First-principles data

| formula | space group | case | functional | remark | result | measured |
|---|---|---|---|---|---|---|
| columbite-type NiV2O6(310) | - | - | r²SCAN+U | - | surface energy 0.80 J/m2 | - |
| cubic Ti6PdHg | Pm-3 | - | DFT-r2SCAN | the magnetic order is undecided | largest atomic moment 0.31 μB; magnetisation 0.00 T; size of the spin polarisation at Fermi level 0.00 %; lead of parallel spins over the best other order -4 meV per magnetic atom | - |
| PrFe4As12 | Im-3 | - | DFT-r2SCAN | 4f moments left out; the magnetic order is undecided | net moment 0.06 μB/atom | saturation moment per atom = 0.1353 μB (filled skutterudite, LaFe4P12 type, single crystal, 2 K, SQUID magnetometry) |
| InVO4-V | - | - | DFT-HSE06 | - | calculated least direct gap 3.04 eV | - |
| grattarolaite (Fe3O3(PO4)) | - | - | the RPA on a reaction (on r²SCAN's orbitals, with some energies from r²SCAN+U) | from its rivals and with the correction of another form of a product | mean voltage with Li down to 1.5 V by the RPA 2.22 V | - |
| α-NaAlO2 | R-3m | - | r²SCAN, Reuss's bound at 300 K | - | Reuss bulk modulus at 300 K by r2SCAN 139.3 GPa | - |
| Hf2NbIn | P4/mmm | - | DFT-r2SCAN | - | net moment 0.00 μB/atom | - |
| BaAs2 | Pc | - | AMSET (on r²SCAN's bands) | - | mobility of electrons in the cell 23.0 cm²/(V s); mobility of holes in the cell 6.2 cm²/(V s) | - |
| trigonal MgIn2C2 | P-3m1 | - | DFT-r2SCAN | - | volume 15.3 Å³/atom | - |
| monoclinic Mn5O8 | C2/m | - | PBE0 | - | calculated least direct gap 3.42 eV; density 4.94 g/cm³ | density = 4.85 g/cm³ (monoclinic, 293 K) |
| rhombohedral Mn2Fe3W(PO4)6 | R3 | - | r²SCAN+U | - | bulk modulus 139 GPa | - |
| monoclinic TiV2O4 | C2/m | - | DFT-HSE06 | - | energy of formation -2.77 eV/atom | - |
| rhombohedral VCo2Ni | R-3m | - | DFT-r2SCAN | - | largest atomic moment 1.12 μB; magnetisation 0.30 T; size of the spin polarisation at Fermi level 37 % | - |
| BaPo | Fm-3m | - | the relaxation of a second structure type (r²SCAN+rVV10) | - | calculated change of the functional's gap to the zinc-blende form 0.57 eV; change of volume to the zinc-blende form 36.7 % | - |
| tetragonal FeCo2 | P4/mmm | - | DFT-r2SCAN | - | density 8.54 g/cm³; energy above competing phases 11 meV/atom; cohesive energy 4.84 eV/atom; states at Fermi level 0.72 per eV per atom | - |
| monoclinic Ra2CoSi2O7 | C2/c | - | r²SCAN+U | - | volume 15.7 Å³/atom | - |
| Rb2Zn(SO4)2·6H2O | P21/c | - | r²SCAN+U+rVV10 | - | energy of formation -1.45 eV/atom | - |
| wurtzite-derived Mg2SbN3 | - | start: r²SCAN | GW (G0W0 from r²SCAN) | - | calculated band gap 3.08 eV | - |
| tetragonal FeCo5Ga2 | I4/mmm | - | DFT-r2SCAN | - | energy of formation -0.13 eV/atom | - |
| tetragonal BaTiN2 | P4/nmm | - | DFT-r2SCAN | - | shear modulus 49 GPa; Young's modulus 129 GPa | - |
| cubic La12Co6Pb | Im-3 | - | DFT-r2SCAN | - | calculated band gap 0.00 eV | - |
| monoclinic RbFeTi3O8 | Cm | - | r²SCAN+U | - | volume 11.9 Å³/atom | - |
| monoclinic KSbS2 | C2/c | - | DFT-r2SCAN | - | energy of formation -0.87 eV/atom | - |
| orthorhombic KMgBr3 | Pnma | - | diffusion Monte Carlo on cohesion (with LDA's fixed nodes) | - | cohesive energy by diffusion Monte Carlo 3.233 eV per atom | - |